Computed values

cubic Au2S in Pn-3m, at 3 GPa | DFT (LDA) | theoretical band-gap energy 1.84 eV
hexagonal Al2SeS in P-6m2 | GW (G0W0 from PBE) | theoretical band-gap energy 2.21 eV
cooperite (PtS), +0.5% biaxial strain in the (100) plane | GW (G0W0 from PBE) | theoretical band-gap energy 1.05 eV; vs expt.: PtS (tetragonal, B17, P42/mmc): band gap 0.64 eV (polycrystal, thermal gap, p-type)
cubic LiPd2Ga in Fm-3m, on the lattice of LiPd2Sn | DFT-r2SCAN | theoretical band-gap energy 0.00 eV
tetragonal CdZnTiSe4 in I-4, +3% biaxial strain in the (001) plane, other dimensions held | revPBE | theoretical band-gap energy 0.93 eV
orthorhombic CsGeClI2 in Pmmm | DFT-HSE06 | theoretical band-gap energy 2.40 eV
monoclinic Al2Ga2P3As in Pm, at 1.5 GPa | GW (G0W0 from PBE) | theoretical band-gap energy 1.90 eV
BaCaTi2O6 in Fm-3m | WC | theoretical band-gap energy 1.83 eV
orthorhombic Cs2Pb2Cl3Br3 in Pmm2 | HSE06@PBE | theoretical band-gap energy 2.36 eV; vs expt.: CsPbBr1.5Cl1.5 (alloy, Pnma): band gap 2.6 eV (diffuse reflectance)
tetragonal BeO in P42/mnm, -1% biaxial strain in the (001) plane | HSE06@PBE | theoretical band-gap energy 9.17 eV; vs expt.: unstrained BeO (P63mc): band gap 10.6 eV
pyrochlore Y2Hf2O7 in Fd-3m, at 4 GPa | HSE06@PBE | theoretical band-gap energy 4.88 eV
PtSTe in P3m1, on the lattice of SnSTe | rev-vdW-DF2 | theoretical band-gap energy 0.00 eV
MgBe2P2 in P-3m1 | DFT-PBEsol | theoretical band-gap energy 0.54 eV
orthorhombic TaTiMo2 in Cmm2 | DFT-PBE | theoretical band-gap energy 0.00 eV
trigonal Ag3Bi2SbSe6 in P-3m1 | DFT-PBE | theoretical band-gap energy 0.00 eV
rhombohedral InBAs2 in R3 | HSE06+D3(BJ) | theoretical band-gap energy 0.00 eV
Li2O in Fm-3m, +3.6% biaxial strain in the (001) plane | PBE0@PBE | theoretical band-gap energy 7.02 eV; vs expt.: unstrained Li2O (Fm-3m): band gap 8.0 eV (single crystal)
monoclinic AlNbO4, +1.5% biaxial strain in the (100) plane | HSE06@PBE | theoretical band-gap energy 5.44 eV
orthorhombic Hf3SnO8 in Pmm2 | HSE06@PBE | theoretical band-gap energy 4.22 eV
monoclinic GaAlInP3 in Cm | PBEsol0 | theoretical band-gap energy 2.75 eV
Na3V6N11 in P4bm, -3% uniaxial strain along [100], other dimensions held | PBE0 | theoretical band-gap energy 2.47 eV
1T-SnSe2 in P-3m1, +3.6% shear strain between [1-100] and [0001] | HSE06@PBE | theoretical band-gap energy 1.21 eV; vs expt.: unstrained SnSe2 (trigonal, P-3m1): band gap 0.97 eV (indirect)
beta-SbO2 in C2/c, -0.8% uniaxial strain along [001] | HSE06@PBE | theoretical band-gap energy 3.30 eV; vs expt.: unstrained SbO2 (phase not stated): optical gap 2.95 eV (UV spectroscopy)
monoclinic YNbO4 in P2/c, +1% biaxial strain in the (010) plane | DFT (LDA) | theoretical band-gap energy 3.36 eV; vs expt.: unstrained YNbO4 (monoclinic fergusonite, C2/c): band gap 4.55 eV (powder, UV-vis diffuse reflectance)
3R-GaSe, +2% biaxial strain in the (0001) plane | DFT-r2SCAN | theoretical band-gap energy 0.95 eV; vs expt.: unstrained GaSe (R3m): band gap 2.0 eV
InGaAl2N4 in P3m1, +1% uniaxial strain along [1-100] | DFT (LDA) | theoretical band-gap energy 1.39 eV
CdHgSSe in P3m1, +0.75% uniaxial strain along [11-20] | DFT (LDA) (remark: doubtful: so small a gap may close between the k-points) | theoretical band-gap energy 0.02 eV
tetragonal HfTiO4 in P-4m2, on the lattice of HfZrO4 | GW (G0W0 from PBE) | theoretical band-gap energy 3.49 eV; vs expt.: HfTiO4 (orthorhombic, Pbcn): optical gap 3.42 eV (film, as deposited, indirect allowed transition, XPS Hf:Ti 0.48:0.52, optical absorption)
orthorhombic NdOBr in Cmme, +1.5% uniaxial strain along [100] | PBE0 | theoretical band-gap energy 5.22 eV
Hf2TiGeO8 in Cm, -0.5% biaxial strain in the (001) plane | DFT-PBEsol | theoretical band-gap energy 3.13 eV
Al2PAs in Pm, +1.6% uniaxial strain along [010] | RPBE | theoretical band-gap energy 1.41 eV
rhombohedral AlBiFe2O6 in R3, on the lattice of ScBiFe2O6 | DFT-PBEsol | theoretical band-gap energy 0.00 eV